Computed values

| formula | symmetry | system | method | V/N [Å^3/atom] | experimental value |
|---|---|---|---|---|---|
| ordered InP₀.₅As₀.₅ | P4̄m2 | - | r²SCAN | 27 | - |
| Ta₂NbWMo₂ | Cmm2 | (100) plane strained biaxially by +0.5% | GGA-PBEsol | 16 | - |
| V₂RuCoSi₂ | R3̄m | (0001) plane strained biaxially by -1.5% | SevenNet-0 (machine-learned potential) | 14 | - |
| Si7C | P-43m | -1.5% biaxial strain in the (001) plane | CHGNet 0.3.0 (machine-learned potential) | 17 | - |
| Cs2Ni2Ge2O7 | P-31m | - | PBE+U | 14 | - |
| 6H-SiC | P63mc | started as P63mc (form 2) | PET-OMat-S (machine-learned potential) | 10 | volume = 10.36 Å³/atom (6-layer polytype, diffraction) |
| gold(I) iodide (AuI) | P6₃mc | - | GGA-PBE | 35 | AuI (P42/ncm): volume = 32.48 Å³/atom (diffraction) |
| α-chromium(III) oxide | - | (0001) plane strained biaxially by -1% | GGA-PBEsol | 9 | unstrained Cr2O3 (R-3c): volume = 9.64 Å³/atom (diffraction) |
| W₂CuAl₅ | P4/mmm | - | EAM (force field) | 16 | - |
| Mo₃RuNi₂Si₃ | P3m1 | (0001) plane strained biaxially by -0.5% | SevenNet-l3i5 (machine-learned potential) | 15 | - |
| ZnB₂CSi | Pmn2₁ | under 4.5 GPa pressure | GGA-PBEsol | 11 | - |
| Tl2Ga2SSe3 | P3m1 | - | PBE+D3(BJ) | 27 | - |
| Ir₂PdNiSi₄ | Pm | - | GGA-PBE | 14 | - |
| NaB | P63/mmc | - | optB88-vdW | 15 | - |
| ZrPI | P3m1 | - | vdW-DF2 | 31 | - |
| Heusler MnNi₂Sn | - | - | GGA-PBE | 14 | volume = 13.91 Å³/atom (diffraction) |
| ReBiO₄ | Cmcm | - | rSCAN | 13 | volume = 13.20 Å³/atom (diffraction) |
| GaTaO4 | P3121 | - | LDA | 17 | - |
| ordered Sn₀.₂Ge₀.₈ | R3m | (010) plane strained biaxially by -1.2% | GGA-PBE | 26 | - |
| ordered InP₀.₂₅As₀.₇₅ | R3m | uniaxial [112̄0] strain of -1.2% | MACE-MPA-0 (machine-learned potential) | 29 | - |
| RbCeOSe | Pmm2 | +2.4% biaxial strain in the (001) plane | SevenNet-l3i5 (machine-learned potential) | 34 | - |
| tetrataenite (NiFe) | - | (001) plane strained biaxially by -4.5% | GGA-PBE | 11 | unstrained NiFe (P4/mmm): volume = 11.49 Å³/atom (diffraction) |
| MoWO₅ | I4mm | - | MACE-MPA-0 (machine-learned potential) | 19 | - |
| TiSn₃O₈ | Cmmm | - | rigid-ion Morse (force field) | 12 | - |
| ordered Mg₀.₅Zn₀.₅O | P4/mmm | (001) plane strained biaxially by +1.5% | PET-OMAD-S (machine-learned potential) | 10 | - |
| ordered W₀.₅Mo₀.₅Se₂ | P6̄m2 | (0001) plane strained biaxially by +1.5% | GFN1-xTB (tight binding) | 20 | - |
| Ta₃Nb₃CN₅ | Cm | (001) plane strained biaxially by +0.8% | MACE-MPA-0 (machine-learned potential) | 11 | - |
| Hf₃S₄Se₂ | P3̄m1 | - | PBE+D3(BJ) | 22 | - |
| SnGeSi | P3m1 | - | GFN1-xTB (tight binding) | 26 | - |
| ordered SrHf₀.₅Ti₀.₅O₃ | P4/mmm | under 15 GPa pressure | PET-OMat-S (machine-learned potential) | 12 | - |
| Ta₂NbC₃ | C2/m | - | GGA-PBE | 11 | - |
| TaSbO5 | Pm | at 12 GPa | LDA | 12 | - |